First-principles data

The (130) surface plane of V$_{3}$GeC (No. 63) was studied in r2SCAN+rVV10, where its specific surface energy equals 2.06 J m⁻².

Within r2SCAN, NiTi$_{6}$N$_{4}$ (No. 63) is found to have an E$_{f}$ of -1.57 eV atom⁻¹.

Within the study of a defect (r2SCAN+rVV10, against HSE06's band edges, with one trapped carrier's self-interaction removed), Zn incorporated on the Al sublattice (ZnAl) in HgAl$_{2}$Te$_{4}$ (No. 82) is found to have an E$_{form}$ (mid-gap Fermi level, growth conditions favoring the defect) of 0.16 eV.

Within r2SCAN, Ta$_{2}$P$_{4}$O$_{15}$ (No. 4) is found to have a depth of the hole polaron level of 2.84 eV and a hole self-trapping energy of 1.265 eV.

Within r2SCAN, Ti$_{3}$Re$_{2}$Ag (No. 123) is found to have an elastic shear modulus of 63 GPa and an E of 169 GPa.

Within r2SCAN, the (10$\bar{1}$0) surface plane of Y$_{7}$Rh$_{3}$ (No. 186) (remark: on (10−10), next to Rh and Y) is found to have a H$_{2}$ dissociated-state energy with the fragments next to each other (r2SCAN meta-GGA) of -1.52 eV.

Within HSE06, KGd(CO$_{3}$)$_{2}$ (No. 15) is found to have a theoretical smallest direct gap of 6.15 eV and a theoretical E$_{g}$ (with SOC) of 6.03 eV.

Li$_{8}$CrO$_{6}$ (No. 185) was studied in r2SCAN (remark: the magnetic order is undecided), where its magnetic moment per atom equals 0.00 μB per atom.

Within r2SCAN+D4, the (101) surface plane of Zr$_{5}$As$_{2}$Te$_{4}$ (No. 12) is found to have a specific surface energy of 0.51 J m⁻².

Sr$_{8}$Al$_{11}$NbO$_{24}$Se$_{2}$ (No. 81) was studied in HSE06, where its theoretical VBM–CBM gap equals 1.91 eV.

Within r2SCAN, the (110) surface plane of LiCu$_{15}$Cd$_{8}$Si$_{8}$Se$_{24}$S$_{8}$ (No. 1) is found to have a specific surface energy of 0.48 J m⁻².

Hf$_{6}$CN$_{2}$ (No. 162) (treated as non-magnetic) was studied in r2SCAN, where its volumetric mass density equals 12.99 g/cm3, its cohesive energy per atom equals 7.31 eV atom⁻¹ and its Fermi-level density of states equals 0.815 per eV per atom.

Within r2SCAN, K$_{2}$CuNbSe$_{4}$ (No. 70) is found to have a compression modulus of 20 GPa.

Zn$_{2}$GaPN$_{4}$ (No. 31) was studied in HSE06, where its theoretical smallest direct gap equals 3.70 eV.

Within r2SCAN, the (11-20) surface of CaZn2As2 (P-3m1) (remark: on (11−20), next to As, Ca and Zn) is found to have a H$_{2}$ dissociation barrier starting from the gas-phase molecule at the r2SCAN level of 0.611 eV, a ΔE‡_diss(H$_{2}$*, r²SCAN) of 0.74 eV, a r2SCAN saddle-point energy for H$_{2}$ dissociation of 0.61 eV and a H$_{2}$ dissociated-state energy with the fragments next to each other (r2SCAN meta-GGA) of -0.01 eV.

Ba$_{3}$Ga$_{2}$N$_{4}$ (No. 52) was studied in HSE06, where its magnetic moment per atom equals 0.00 μB per atom.

Within RPBE, the (110) surface plane of BiIn$_{3}$S$_{2}$ (No. 139) (remark: relaxed again to a volume 9% larger than its try's) is found to have a RPBE E$_{ad}$(CO) of -0.01 eV.

Within r2SCAN+rVV10, the (001) surface of Nb2SeF14 (P21/c) is found to have a specific surface energy of 0.14 J m⁻².

Within r2SCANh, Hf$_{7}$Ti(CN$_{2}$)$_{16}$ (No. 5) is found to have a theoretical E$_{g}$ (with SOC) of 2.87 eV, a volumetric mass density of 3.63 g/cm3 and an energy above the lowest-energy combination of other phases of 46 meV/atom.

Within r2SCAN+rVV10, Ba7Pt5 (C2/m) is found to have a compression modulus of 35 GPa.

Interstitial H in In2SnS (I-42d) was studied in a hydrogen-like model (on r2SCAN+rVV10's band mass) (remark: a hydrogen-like estimate), where its HSE06 donor ionization energy equals 0.00 eV and its HSE06 energy separation between the deepest defect level and the nearest band edge equals 0.00 eV.

Within r2SCAN, NiCu$_{6}$ (No. 166) is found to have a volumetric mass density of 9.24 g/cm3, an energy above the lowest-energy combination of other phases of 50 meV/atom, a cohesive energy per atom of 3.95 eV atom⁻¹ and a Fermi-level density of states of 0.36 per eV per atom.

HoCo2Ge2 (I4/mmm) was studied in r2SCAN (remark: 4f moments left out), where its magnetic moment per atom equals 0.00 μB per atom. In experiments on HoCo2Ge2 (I4/mmm), the saturation moment per atom is 1.78 μB (in a saturating field, along c, 1.85 K, SQUID magnetization isotherm up to 70 kOe).

Within r2SCAN, over all directions, PbHgO$_{2}$ (No. 166) is found to have a conduction-band effective mass of 0.44 m₀.

Within r2SCAN+rVV10, the neutral Cd vacancy (VCd) in MgCd$_{2}$ZnS$_{4}$ (No. 121) (μ_Cd at the Cd-rich limit) is found to have a formation energy of 4.46 eV.

SrInP (No. 129) was studied in r2SCAN+rVV10, where its magnetic moment per atom equals 0.00 μB per atom.

The (211) surface plane of Pt$_{2}$Cd (No. 227) was studied in r2SCAN+rVV10, where its specific surface energy equals 1.51 J m⁻².

Within MS2, Pd$_{2}$PtBi (No. 51) is found to have an E$_{f}$ of -0.19 eV atom⁻¹.

hexagonal pentatitanium trisilicide was studied in r2SCAN, where its elastic shear modulus equals 103 GPa and its E equals 250 GPa. Measurements on it find a shear modulus of 96 GPa (single crystal, Hill average of elastic constants measured by resonance) and a Young's modulus of 225 GPa (Mn5Si3 type).

Within HSE06, Cs$_{2}$Li$_{3}$GaO$_{4}$ (No. 72) is found to have a theoretical VBM–CBM gap of 5.48 eV.

MgGa$_{16}$Sn$_{8}$O$_{40}$ (No. 6) (treated as non-magnetic) was studied in r2SCAN, where its volumetric mass density equals 5.93 g/cm3 and its cohesive energy per atom equals 4.78 eV atom⁻¹.

The (010) surface plane of Ba$_{15}$CdZr$_{12}$Ti$_{4}$O$_{48}$ (No. 8) was studied in r2SCAN, where its specific surface energy equals 1.72 J m⁻².